First-principles data

EAM (force field) gives L12 triiron aluminide an average volume per atom of 13.4 Å³/atom.
MACE-MPA-0 (machine-learned potential) gives WMoP2Sb2 (Cm) an average volume per atom of 17.8 Å³/atom.
DFT-r2SCAN gives D022-type trinickel aluminide an average volume per atom of 11.0 Å³/atom.
DFT-r2SCAN predicts that MgCoZn2O6 (R3, no. 146) (under 5 GPa) has an average volume per atom of 9.5 Å³/atom.
SevenNet-0 (machine-learned potential) predicts that Mn7Fe (I4/mmm, no. 139) has an average volume per atom of 10.8 Å³/atom.
DFT-PBEsol gives Ag2HgGeSe4 (Pmn21, no. 31) (ε_biax = +1% in the (001) plane) an average volume per atom of 26.1 Å³/atom.
PET-OMat-S (machine-learned potential) predicts that Ta8Nb2Pd (C2/m, no. 12) has an average volume per atom of 18.0 Å³/atom.
DFT-PBEsol gives Cd6LaSc (P4/mmm, no. 123) (ε_biax = -0.8% in the (001) plane) an average volume per atom of 22.1 Å³/atom.
SevenNet-l3i5 (machine-learned potential) gives Ba2Ni3PtP8 (P-4m2, no. 115) an average volume per atom of 18.3 Å³/atom.
DFT-PBEsol predicts that Ir7Ni (Fm-3m, no. 225) (+3% uniaxial deformation along [110]) has an average volume per atom of 14.0 Å³/atom.
DFT (LDA) predicts that ordered In0.5Al0.5N (P-3m1, no. 164) has an average volume per atom of 12.2 Å³/atom.
rev-vdW-DF2 gives InSeBr (P3m1) an average volume per atom of 28.5 Å³/atom.
DFT-r2SCAN predicts that YPo (R-3m, no. 166) has an average volume per atom of 31.8 Å³/atom. Experiment gives YPo (Fm-3m) a volume of 30.53 Å³/atom (diffraction).
EAM (force field) gives PtAu (Cmmm, no. 65) an average volume per atom of 16.3 Å³/atom.
DFT-PBEsol predicts that Al4SSe5 (C2/m) has an average volume per atom of 20.3 Å³/atom.
DFT-PBEsol predicts that Nb2Co2GeTi (Pmc21, no. 26) has an average volume per atom of 14.2 Å³/atom.
DFT-r2SCAN gives Cs2NaNbOF5 (I4mm, no. 107) an average volume per atom of 17.4 Å³/atom.
DFT-PBEsol gives ordered Sc0.25Al0.75N (R3m, no. 160) an average volume per atom of 11.4 Å³/atom.
SG4 gives La2AgSi (Fm-3m, no. 225) an average volume per atom of 25.3 Å³/atom.
PET-OMat-S (machine-learned potential) gives GdHgGa (P63/mmc, no. 194) an average volume per atom of 23.2 Å³/atom.
DFT-PBEsol gives Cr4Zn2CS (P-3m1, no. 164) (remark: not the ground state) an average volume per atom of 11.5 Å³/atom.
DFT-r2SCAN gives WRu3CoSi5 (P4mm, no. 99) (ε_biax = +1.2% in the (001) plane) an average volume per atom of 12.5 Å³/atom.
DFT-r2SCAN gives half-Heusler ErNiSb (F-43m, no. 216) (ε_biax = +1% in the (110) plane) an average volume per atom of 20.9 Å³/atom. Experiment gives unstrained ErNiSb (F-43m) a volume of 20.55 Å³/atom (diffraction).
PET-OMat-S+D3(BJ) (machine-learned potential) gives C6H14O5 (C2, no. 5) (under 3 GPa) an average volume per atom of 6.7 Å³/atom. Experiment gives C6H14O5 (C2) at ambient pressure a volume of 7.92 Å³/atom (296 K, diffraction).
r2SCAN+D3(BJ) predicts that ordered InAl0.5Ga0.5Se3 (R3m, no. 160) has an average volume per atom of 25.4 Å³/atom.
DFT-HSE06 gives RuGaCl6 (R-3) (+3% biaxial strain in the (0001) plane) an average volume per atom of 21.8 Å³/atom.
BLYP gives BaYNaTe3 (Cmcm) an average volume per atom of 36.8 Å³/atom.
DFT-r2SCAN gives Zr2PdNiCu2In2 (P-4m2, no. 115) an average volume per atom of 16.5 Å³/atom.
non-SCC DFTB (tight binding) predicts that 6H-SiC (P63mc) (started as P63mc (form 2)) has an average volume per atom of 10.5 Å³/atom. As measured, it has a volume of 10.36 Å³/atom (6-layer polytype, diffraction).
DFT-r2SCAN predicts that La2CuIrAs2O2 (P-4m2) (-4.5% biaxial strain in the (001) plane) has an average volume per atom of 17.7 Å³/atom.
r2SCAN+D3(BJ) gives ZrSnSe2Te2 (P-3m1) (+1.5% biaxial strain in the (0001) plane) an average volume per atom of 29.8 Å³/atom.
DFT-HSE06 predicts that Ba2Ni4Sn3Bi (P-4m2, no. 115) has an average volume per atom of 22.5 Å³/atom.